Calculated properties

[TPSS] GeC (R-3m): theoretical smallest valence-to-conduction band gap at the same k-point = 1.751 eV
[PBEsol] Zr2InTlO6 (Amm2): mean atomic volume = 14.4 Å^3/atom
[PBE] TlCsFBr (P4mm): E_f = -1.78 eV/atom
[PBEsol] FeNi (R-3m): density of states N(E) averaged over approximately EF ± 0.2 eV = 0.910 states/eV per atom, mean Fermi velocity ⟨vF⟩ = 3.485 10⁵ m/s, DOS spin polarization near EF = -45.76 %, largest local magnetic moment (spin contribution) = 2.399 Bohr magnetons [experiment: FeNi (alloy, Fm-3m): ordered moment = 2.6 μB (for Fe, neutron diffuse scattering)]